DFT results

Crystal; Symmetry; Functional; Volume [Å³ per atom]; lab value
Mo5WRe2; P-4m2; PBEsol; 15.4; -
galena (PbS); -; r²SCAN; 26.7; volume 25.86 Å³/atom (120 K, diffraction)
Sn2S3Se; R-3m; PBE; 25.3; -
trigonal SiGe3; P3m1; Tersoff (force field); 21.9; -
B2NAs; P3m1; GFN1-xTB (tight binding); 9.8; -
orthorhombic TiGeO4; Pnc2; rigid-ion Morse (force field); 9.9; -
InTaO4; Cmc21; r²SCAN; 13.0; InTaO4 (P2/c): volume 11.98 Å³/atom (diffraction)
monoclinic hafnium titanium oxide HfTiO4; P2_1/m; MACE-MPA-0 (machine-learned potential); 11.1; -
monoclinic In2Al2AsSb3; Pm; r²SCAN; 30.4; -
cubic ZrOS; -; LDA; 14.9; volume 15.40 Å³/atom (diffraction)
tetragonal Hf2CN; P4/mmm; PBEsol; 11.8; -
monoclinic InGaPAs; Cm; PBEsol; 23.9; -
rhombohedral Fe-Pt-Ni compound FePt2Ni2; R-3m; EAM (force field); 12.8; -
tetragonal niobium phosphide NbP; I4_1md; MACE-MPA-0 (machine-learned potential); 15.5; -
2H-TaS2; P6_3/mmc; LDA; 18.3; volume 19.18 Å³/atom (diffraction)
Hf2TiS6; C2/m; r2SCAN+D3(BJ); 21.2; -